DFT results

HSE06+D3(BJ) gives Au2SnH8 (#2) a calculated band-gap energy of 0.00 eV.

HSEsol gives Ba6Ni5S15 (R32) (remark: doubtful: a missing or small moment may come from starting with too little spin, or none) a calculated band-gap energy of 0.00 eV.

HSE06 predicts that HgScMg2 (#139) has a calculated band-gap energy of 0.00 eV.

HSE06+D3(BJ) predicts that W3NbS4Se4 (#187) has a calculated band-gap energy of 0.00 eV.

GW (G₀W₀@r2SCAN) gives Ga2Te5 (#36) a calculated band-gap energy of 1.39 eV. In experiments on Ga2Te5 (I4/m), the smallest direct gap is 1.36 eV (film, optical absorption corrected for scattering).

r2SCANh predicts that ZnCd4SeTe4 (#160) has a calculated band-gap energy of 1.39 eV.

evGW@r2SCAN predicts that Mg5BeNiS8 (Immm) has a calculated band-gap energy of 2.27 eV.

LDA gives GeIn4STe6 (P-3m1) (on the lattice of GeSb4STe6) a calculated band-gap energy of 0.00 eV.

vdW-DF-cx predicts that MoAu5 (P-62m) (+2% biaxial strain in the (0001) plane) has a calculated band-gap energy of 0.00 eV.

HSE06 predicts that GaCoRuZr (#216) (remark: doubtful) has a calculated band-gap energy of 0.37 eV.

LAK gives W3Zr5 (#123) a calculated band-gap energy of 0.00 eV.

HSE06 predicts that ramsdellite TiO2 (#62) has a calculated band-gap energy of 4.13 eV. Experimentally, TiO2 (phase not stated) has a band gap of 3.0 eV (298 K).

HISS predicts that NiPt2Fe (#123) has a calculated band-gap energy of 0.00 eV.

r2SCAN+rVV10 predicts that HfSnPtS6 (P312) has a calculated band-gap energy of 1.61 eV.

HSE06 gives Ti4Ge3O (#65) a calculated band-gap energy of 0.00 eV.

HSE06 predicts that SnPb3S3Te (#38) has a calculated band-gap energy of 0.31 eV.

r2SCAN+rVV10 predicts that naphthalene (C10H8) (at a pressure of 1 GPa) has a calculated band-gap energy of 3.03 eV. Measurements on C10H8 (P21/c) at ambient pressure find an optical gap of 3.9 eV (lowest singlet exciton).

HSE12 predicts that AsF3 (P63) (at 4 GPa) has a calculated band-gap energy of 7.32 eV.

HSE06 predicts that V2W2STe7 (#156) (+2% biaxial strain parallel to (0001)) has a calculated band-gap energy of 0.00 eV.

HISS gives Pt3LaGe (#99) a calculated band-gap energy of 0.00 eV.

HISS gives Al8Ru2Ni3Rh3 (#123) (-0.5% biaxial strain parallel to (001)) a calculated band-gap energy of 0.00 eV.

PBEsol+DMFT predicts that HfNi2Si2 (I4/mmm) (+0.75% uniaxial strain along [100]) has a calculated band-gap energy of 0.00 eV.

r2SCAN gives Zn5Cd3S4Se4 (#156) a calculated band-gap energy of 1.25 eV.

BLYP predicts that Pd2Ir2SbAs (#99) has a calculated band-gap energy of 0.00 eV.

vdW-DF-cx gives Al2PAs (Pmn21) (+2.4% uniaxial strain along [010]) a calculated band-gap energy of 1.45 eV.

HSE06 gives Cd2BeTe3 (#36) (using the BeHg2Te3 cell parameters) a calculated band-gap energy of 2.23 eV.

HSE06 gives SnCa2SiP4 (#82) (using the Cd2SnSiP4 cell parameters) a calculated band-gap energy of 2.36 eV.

HSE06 predicts that Nb3Bi4LiO14 (#15) (under +3% shear between [001] and [010]) has a calculated band-gap energy of 4.09 eV. As measured, unstrained Nb3Bi4LiO14 (C2/c) has a band gap of 3.0 eV (UV-visible spectra).

r2SCAN+SOC gives Bi2MnO6 (#162) a calculated band-gap energy of 0.00 eV.

r2SCAN predicts that IrSnTe4 (P2/m) has a calculated band-gap energy of 0.00 eV.

HSE12 gives La2NiAlO6 (R-3) (remark: doubtful: the run may have ended in a false, metastable or unconverged electronic or spin state) a calculated band-gap energy of 0.00 eV.

TASK gives CdSnO3 (R-3c) a calculated band-gap energy of 2.35 eV. In the lab, CdSnO3 (Pnma) shows an optical gap of 3.0 eV (at an unstated temperature).